## Zn3S2Se (P31m)
DFT-r2SCAN results
theoretical min. direct gap: 2.359 eV

## Ca2MgZnN (P4/mmm)
DFT-HSE06 results
remark: doubtful: the cell and its end members may not have kept one structure
E_mix (ref. Ca3ZnN and Mg3ZnN, both Pm-3m): 6.686 meV/atom

## TaRe3S4Te4 (R3m), V substituting for Ta, 1 in 4
DFT-HSE06 results
substitution energy E_sub: 0.05 eV

## germanium nitride, slab cut parallel to the (0001) plane, approx. thickness 8 Å, P instead of the outermost N
DFT-r2SCAN results
electron affinity: 4.69 eV

## chalcopyrite copper gallium sulfide, titanium incorporated on the gallium sublattice, x_Ti = 6.25%
DD-PBE0 results
theoretical widest gap in the density of states around EF: 1.648 eV
theoretical highest occupied to lowest unoccupied eigenvalue gap: 1.648 eV
total magnetic moment per cell: 1 μ_B
highest spin moment of any atom: 0.798 μ_B
measured: undoped CuGaS2 (I-42d): band gap = 2.5 eV (10 K, free-exciton photoluminescence)

## cesium nonachlorodibismuthate (P321), lead incorporated on the bismuth sublattice, 1 in every 4 substituted
TASK results
total magnetic moment per cell: 1.001 μ_B
highest spin moment of any atom: 0.220 μ_B

## scheelite-type lutetium orthovanadate, (101)-oriented surface, film 9.0 angstroms in thickness
DFT-HSE06 results
average nearest-neighbor distance: 1.779 Å
film thickness t from the outermost nuclear positions: 8.158 Å
shortest interatomic distance: 1.658 Å

## B2 TiRu
r²SCAN+rVV10 results
electronic DOS in a window of about ±0.4 eV centered on the Fermi energy: 0.246 states/eV per atom